HSEsol gives rhombohedral InAsO3 (space group R3m, No. 160) a mean atomic volume of 15.1 Å³/atom.
r2SCAN gives the (11-21) surface of ThRhGa (space group P-62m) a surface energy γ of 1.32 J m-2.
r2SCAN predicts that Li2SrAg2 (space group I4/mmm) has a density of 4.48 g/cm³, a formation energy with respect to competing phases of 19 meV per atom, a cohesive energy of the solid of 2.32 eV per atom and an electronic density of states at the Fermi level N(E_F) of 0.45 per eV per atom.
r2SCAN gives monoclinic Na2MgGeO4 (space group Pc, No. 7) a B_0 of 75 GPa.
r2SCAN predicts that monoclinic Na2Er2B2TeO10 (space group P2_1/c, No. 14) has a density of 5.71 g/cm³ and a formation energy with respect to competing phases of -19 meV per atom.
HSE06 predicts that Zn2GeO4 (space group Pnma) has a mean atomic volume of 13.4 Å³/atom. In experiments on Zn2GeO4 (R-3), the volume is 13.41 Å³/atom (diffraction).
r2SCAN predicts that tetragonal BaAu2Sn2 (space group P4/nmm, No. 129) has a width of the hyperbolic energy window of 0.00 eV, a chroma of 3, a lightness index L* of 77, an a* of 3, a CIELAB b* of 2 and a lowest plasma energy E_p over electric-field directions of 3.62 eV.
r²SCAN+rVV10 predicts that tetragonal La10Sn4O3 (space group I4/mmm, No. 139) has a calculated band-gap energy of 0.00 eV.